Calculated properties

rev-vdW-DF2 gives 1T-NbS₂ a density of states within about 0.4 eV of the Fermi energy of 0.536 states/eV per atom.
PBEsol predicts that CoSiTa₄ (I422) has a bulk modulus B0 of 233 GPa.
r2SCAN+D3(BJ) gives Zr2S2SeTe (P3m1) an a of 3.764 Å, a unit-cell parameter c of 12.39 Å, a volumetric mass density of 4.948 g/cm³, a nearest-neighbor distance averaged over all atoms of 2.660 Å, a minimum first-shell distance around Zr of 2.584 Å and a first-shell Zr bond distance (max.) of 2.894 Å.
HSE06 predicts that cubic CaO₃Si perovskite (+2% strain along the [001] axis, no transverse cell relaxation) has a calculated Eg (direct) of 6.619 eV, a strain energy per atom of 4.147 meV/atom and an axial stress under uniaxial loading (tensile positive) of 7.080 GPa.
r2SCAN predicts that Hf2ZnGa5 (Cmmm) has a formation energy from the elements of -0.34 eV/atom.
SevenNet-l3i5 (machine-learned potential) gives Si7C (P-4m2) (at 10 GPa) (remark: doubtful: it relaxed to a cell whose proportions differ from the given one's by over 8%) a mean atomic volume of 16.2 Å³/atom.
HISS gives Ag₂In₂SSe₃ (Pm) (remark: doubtful) a calculated electronic band gap of 0.44 eV.
MS1 gives Nb₃Ta₂Zr (P4/mmm) a calculated electronic band gap of 0.00 eV.
HISS predicts that LuSi (Cmcm) (on the lattice of HfSi) has a calculated electronic band gap of 0.00 eV. Measurements on unstrained LuSi (Cmcm) find a band gap of 0 eV (metallic, no gap).
HSE06 gives Te (P3₁21) ([0001]–[11̄00] shear strain: +4.5%) (remark: without LO-TO splitting) a highest-frequency Γ mode without LO–TO splitting of 159 cm⁻¹. Measurements on unstrained Te (crystalline tellurium, P3121) find a highest zone-centre phonon of 142 cm⁻¹ (Raman scattering).
N12 gives CdPb₂S₂Se (P3m1) a mean atomic volume of 24.8 Å³/atom.
HSE06+D3 gives AuS2Br (C2221) a wavenumber of the lowest-lying optical phonon at the Brillouin zone centre (negative if imaginary) of 33.79 cm⁻¹.